Simulation summary

Pr4O4Se3 (Amm2) was studied in HSE (remark: 4f levels left out), where its calculated direct band gap equals 2.30 eV. Experiment gives Pr4O4Se3 (Amm2) a band gap of 1.9 eV (powder, diffuse reflectance).

Within VASP (PBEsol with hybrid band edges), WSe2, doped with 10^20.6 cm⁻³ Nb, grown at 1100 °C with anion share 0.5 (remark: an upper limit) is found to have a log10 of the compensating charge density in cm⁻³ of 12.

an impurity atom of zinc in the Al$_{12}$Ga$_{24}$N$_{36}$ lattice was studied in VASP (HSE06 on PBE+U geometries), where its common logarithm of the hole capture coefficient C$_h$ equals -5.33 cm³/s and its radiative electron-capture coefficient C$_n$ equals 0.551 10⁻¹³ cm³/s.

CdNdOP (#166) was studied in r²SCAN, where its volume equals 19.7 A^3/atom.

Within GGA-PBEsol, Ce in a {Ca$_9$Lu$_3$}[Al$_8$](Si$_9$Al$_3$)O$_{48}$ host is found to have a lattice parameter a of the host crystal of 11.851 angstrom.

BaClO$_2$Sb (#63) was studied in r²SCAN, where its formation energy per atom equals -2.33 eV per atom.

Cl$_5$GaPd (#52) was studied in a learned potential, on a structure that the potential relaxed and DFT didn't, where its mean atomic volume of the structure optimised with a machine-learned potential and not with DFT equals 25.85 A^3/atom, its formation energy from a machine-learning potential on its own relaxed structure without DFT relaxation equals -0.993 eV per atom and its ML-potential decomposition energy (negative if stable, structure relaxed by the potential and not by DFT) equals 58 meV/atom.

Hf$_2$O$_5$Se$_2$Y$_2$ (#139) was studied in r²SCAN, where its formation energy per atom equals -3.32 eV per atom.